First-principles data

Au5Zn4Ge in P4/mmm; PBEsol; DOS within ~0.2 eV of EF 0.233 states/eV per atom
AlScGe2O7 in C2, #5; HSE06 (remark: doubtful: it includes the strain energy of another functional's geometry); ΔHf -2.5 eV atom⁻¹
Co2MnGa in P4/mmm, #123, initial symmetry P4/mmm, configuration 1; r2SCAN+SOC; DOS within ~0.2 eV of EF 0.797 states/eV per atom; maximum site-projected spin moment 3.298 Bohr magnetons; maximum on-site orbital magnetic moment (absolute value) 0.029 Bohr magnetons; vs expt.: Co2MnGa (L21, Fm-3m): ordered moment 3 μB (for Mn)
MnAs in Pnma, #62, at the lattice parameters of MnP; HSEsol; calculated E_gap 0.0 eV; vs expt.: unstrained MnAs (P63/mmc): band gap 0 eV (a metal, no gap)
NaTlIn2Cl4 in P2/m; PBEsol (remark: without LO-TO splitting); highest phonon wavenumber at q = 0 (without LO–TO splitting) 170 1/cm
MoCo in Pmma, #51; r2SCAN+rVV10; DOS within ~0.4 eV of EF 0.914 states/eV per atom
ZrPd4Au4 in I4/mmm, #139; TASK; calculated E_gap 0.0 eV
Na2CdSiSeS3 in P2, #3; PBEsol; me* 0.26 m_e
CsNaPdSi2 in P-6m2, #187; LDA (remark: doubtful: the gap is so narrow that the bands may be inverted); me* 0.33 m_e
Nb2CoAl4 in Cm, #8, FM; LDA (remark: doubtful: it includes the strain energy of another functional's geometry); ΔHf -0.2 eV atom⁻¹
CsKZn2Bi2 in P-3m1; PBEsol (remark: without LO-TO splitting); highest phonon wavenumber at q = 0 (without LO–TO splitting) 165 1/cm
Heusler TaCo2Al; OFR2; volume 13 Å³/atom
BaAgNiAl5 in C2/m, #12; PBEsol; volume 19 Å³/atom
TaPt3 in Pmmn, on the lattice of TaAu3; HSE06; θD from the mean sound velocity 219.5 K
LaCdIn2Al4 in P4/mmm, #123, +1.5% axial strain in the [110] direction; r²SCAN; DOS within ~0.2 eV of EF 0.330 states/eV per atom; strain energy 0.661 meV/atom; uniaxial normal stress (compression negative) 0.582 GPa
NaHgN3O6 in R3, #146; BEEF-vdW; me* 0.37 m_e
Hf2VS2Se4 in Cm, #8, (001) biaxial strain, ε = +1%; vdW-DF2; calculated E_gap 0.0 eV
SrN6 in P21/m, +0.5% uniaxial strain along [100]; r²SCAN; longest Sr–neighbour distance in the first coordination sphere 2.957 Å; average lateral strain -0.133 %
Fe4TiSi3 in P4/mmm, -2% biaxial strain in the (001) plane; HSE06; calculated minimum direct band gap 1.081 eV
LuIrAl in P-62m, #189, (0001) biaxial strain, ε = -3.6%; HSE06 (remark: doubtful); strain energy 5.560 meV/atom
YHgPb in P63mc, #186; OFR2; DOS within ~0.2 eV of EF 0.363 states/eV per atom
AgNi2SbTe4 in I-42m, #121; LDA; DOS within ~0.2 eV of EF 0.691 states/eV per atom
cubic perovskite SrFeO3 in Pm-3m, spins 120° spiral; LDA; net magnetization 0.0 μB/atom; vs expt.: SrFeO3 (Pm-3m): saturation moment per atom 0.7 μB (in a saturating field, 4 K, pulsed-field magnetization along [111])
CHN5O3 in Cc, #9; GW (G₀W₀@LDA); calculated E_gap 6.5 eV
U2RhCd8 in P4/mmm; TM; calculated E_gap 0.0 eV
Cd5HgS3TeSe2 in Cm, #8, (001) biaxial strain, ε = -1.6%; HSE06; calculated minimum direct band gap 1.032 eV; strain energy 3.441 meV/atom; ⟨σ∥⟩ (tension positive) -1.119 GPa
Pb2SnZnSe4 in Pm, #6; r²SCAN; mass density 5.832 g/cc; average nearest-neighbour interatomic distance 2.673 Å; cell length a 6.221 Å; lattice parameter b 4.167 Å; c lattice constant 10.07 Å; conventional unit cell angle β 94.42 °
GaAl2PAs2 in Imm2, #44, biaxially strained by -3% in the (100) plane, cell otherwise fixed; GW (G₀W₀@PBEsol); calculated E_gap 1.7 eV
alpha-tetrathiafulvalene (C6H4S4) in P21/c, #14, biaxially strained by +1.5% in the (001) plane, cell otherwise fixed; r2SCAN+D3(BJ); average nearest-neighbour interatomic distance 1.307 Å; shortest H–neighbor distance in the first coordination shell 1.080 Å; longest H–neighbour distance in the first coordination sphere 1.081 Å
Cs2Li4UO6 in P-3m1, #164; r²SCAN; ΔHf -2.3 eV atom⁻¹
ordered TaAs0.5P0.5 in Imm2, #44, Imm2-type order, 33% pairs of dissimilar atoms; PBEsol; DOS within ~0.4 eV of EF 0.202 states/eV per atom; E − E(Imm2 order, 17% unlike pairs) -1.200 meV/atom
Ag2SiS3 in P21/c, +3% uniaxial strain along [010]; r²SCAN; harmonic average of the effective mass of holes over crystal directions 2.008 m_e; strain energy 2.130 meV/atom; uniaxial normal stress (compression negative) 1.054 GPa